Simulation summary

[PBE] Nb3Si (Pm-3m): ΔH_f = -0.25 eV per atom
[PBE+D3(BJ)] beta-silicon nitride, P63 starting geometry: ΔH_f = -1.22 eV per atom; vs experiment: formation enthalpy = -828 kJ/mol (powder, 298.15 K, fluorine combustion calorimetry)
[MS2] NaSb (F-43m, No. 216) (remark: doubtful: it includes the strain energy of another functional's geometry): ΔH_f = 0.75 eV per atom; vs experiment: NaSb (P21/c): formation enthalpy = -66.2 kJ/mol (at 298 K)
[PBE] Ge7C (Amm2, No. 38): ΔH_f = 0.33 eV per atom
[RPBE] Lu2InGaO6 (P-6m2) (remark: doubtful: it includes the strain energy of another functional's geometry): ΔH_f = -2.50 eV per atom
[rVV10] WMoTe4 (Pm): ΔH_f = -0.08 eV per atom
[PBEsol] CuPr2S4 (I4/mmm, No. 139): ΔH_f = -1.45 eV per atom
[PET-OMAD-S (machine-learned potential)] SnGeS4 (I-4): ΔH_f = -0.33 eV per atom
[PET-OMat-S (machine-learned potential)] CuAuCl2 (P3m1, No. 156): ΔH_f = -0.27 eV per atom
[PBEsol] Al2RuLa3O9 (P4/mmm, No. 123): ΔH_f = -2.99 eV per atom
[LAK] Ti3C2Ta (P63/mmc) (remark: doubtful: it includes the strain energy of another functional's geometry): ΔH_f = -0.63 eV per atom
[PBE] Zn2CaO3 (C2, No. 5): ΔH_f = -1.96 eV per atom
[SevenNet-l3i5 (machine-learned potential)] Nb4BPTe2 (P-3m1, No. 164): ΔH_f = -0.55 eV per atom
[MACE-MPA-0 (machine-learned potential)] gamma-gallium selenide (R3m, No. 160) (remark: doubtful: it includes the strain energy of another functional's geometry): ΔH_f = -0.60 eV per atom; vs experiment: GaSe (phase not stated): formation enthalpy = -145 kJ/mol (single crystal, 298.15 K, combustion and synthesis calorimetry)
[SevenNet-l3i5 (machine-learned potential)] Sc3SnC (Pm-3m): ΔH_f = -0.81 eV per atom
[PBE] SnSiO4 (C2221): ΔH_f = -2.00 eV per atom
[LDA] ordered Sn0.5Ge0.125Si0.375 (Pmm2, No. 25): ΔH_f = 0.12 eV per atom
[PBEsol] Ga6PSb5 (Cm): ΔH_f = -0.13 eV per atom
[PBE] MnErSi (Pnma, No. 62): ΔH_f = -0.55 eV per atom
[PBE] Nb3Zr2CN4 (Immm, No. 71): ΔH_f = -1.34 eV per atom
[PET-OMat-S (machine-learned potential)] Ti7C3N4 (I4mm, No. 107): ΔH_f = -1.42 eV per atom
[PBEsol] FeAlBi2O6 (R3, No. 146) (remark: not the ground state): ΔH_f = -1.72 eV per atom
[PW91] V2MnCrO7 (C2, No. 5) (remark: doubtful: it includes the strain energy of another functional's geometry): ΔH_f = -2.11 eV per atom
[MACE-MPA-0 (machine-learned potential)] Y2Pt2AsSb (R3m): ΔH_f = -1.14 eV per atom